Simulation summary

compound, symmetry, case, measured, functional, result
Bi2PdHfO6, P21/c, -, -, DFT-r2SCAN, net magnetic moment μ 0.00 μB/atom
Ca3Zn2S5, P3m1, -, -, DFT-r2SCAN, formation energy -1.76 eV atom⁻¹
NiSc2O5, C2/m, -, -, DFT-HSE06, V/N 10.5 Å³/atom
Co2TiSi, Fm-3m, (331) face, -, DFT-r2SCAN, surface energy per unit area 2.66 J/m²
Cu2MgSiTeSe3, Cm, -, -, DFT-r2SCAN, formation energy -0.55 eV atom⁻¹
magnesium dititanate, C2/m, spin polarisation off, MgTi2O5 (Cmcm): volume = 11.37 Å³/atom (diffraction), r2SCAN+U, V/N 10.8 Å³/atom
AgCu2SbO4, P-1, spin polarisation off, -, r2SCAN+rVV10, formation energy -0.85 eV atom⁻¹
Ir2MnSn, Pmmm, -, -, DFT-r2SCAN, B0 214 GPa